Computed values

Calculations on double perovskite Sr2AlTaO6 in Fm-3m (at 10 GPa) with DD-PBE0 yield a calculated minimum direct band gap of 5.812 eV. Calculations on Ba4PBiO in I4mm (+2.25% shear strain between [100] and [001]) with HSEsol yield a calculated minimum direct band gap of 1.028 eV, a ΔE vs. the undeformed cell of 0.914 meV/atom and a τ_shear of 0.384 GPa. With GFN1-xTB (tight binding), we obtain for AlB3N4 in P-4m2 a calculated minimum direct band gap of 2.228 eV. With DFT-r2SCAN, we obtain for CsScS2 in P63/mmc (-3% uniaxial strain along [1-100]) a calculated minimum direct band gap of 2.736 eV. Calculations on SnGe3S4 in Pm (-1.2% biaxial strain in the (001) plane) with DFT-r2SCAN yield a calculated minimum direct band gap of 1.166 eV. As measured, Ge0.75Sn0.25S (Pnma) has a smallest direct gap of 1.43 eV (nanostructure, diffuse reflectance). With DFT-HSE06, we obtain for hexagonal AlB2N3 in P63mc (-1.5% biaxial strain in the (0001) plane) a calculated minimum direct band gap of 6.429 eV. Calculations on trigonal H2S2Sr in P-3m1 with r²SCAN+rVV10 yield a calculated minimum direct band gap of 4.185 eV. With evGW0@r²SCAN, we obtain for rhombohedral aluminium carbide (+3% uniaxial strain along [11-20], other dimensions held) a calculated minimum direct band gap of 2.836 eV. Calculations on KVOBr3Cl in P1 (+0.75% biaxial strain in the (001) plane) with DFT-HSE06 yield a calculated minimum direct band gap of 2.061 eV. With DFT-PBEsol, we obtain for tetragonal CaTe4Zn3 in P-4m2 a calculated minimum direct band gap of 1.238 eV. With optB86b-vdW, we obtain for rhombohedral S2Sb2Te in R-3m (+1.5% biaxial strain in the (0001) plane, other dimensions held) a calculated minimum direct band gap of 0.770 eV. Calculations on rhombohedral Be2CdS5Zn2 in R3m with DFT-HSE06 yield a calculated minimum direct band gap of 3.223 eV and a hole eff. mass (directional harmonic avg.) of 0.695 m0. Calculations on hexagonal AlBa3N3 in P63/m with TASK yield a calculated minimum direct band gap of 2.005 eV. With DFT-r2SCAN, we obtain for trigonal Ba2O2SeTeZn2 in P3m1 a calculated minimum direct band gap of 1.477 eV. With HSE06+D3(BJ), we obtain for tetragonal Bi2BrIO2 in P4mm a calculated minimum direct band gap of 2.811 eV. Calculations on tetragonal LaNaOSe in P4/nmm (on the lattice of LaAgOSe) with r²SCAN+D3(BJ) yield a calculated minimum direct band gap of 3.422 eV.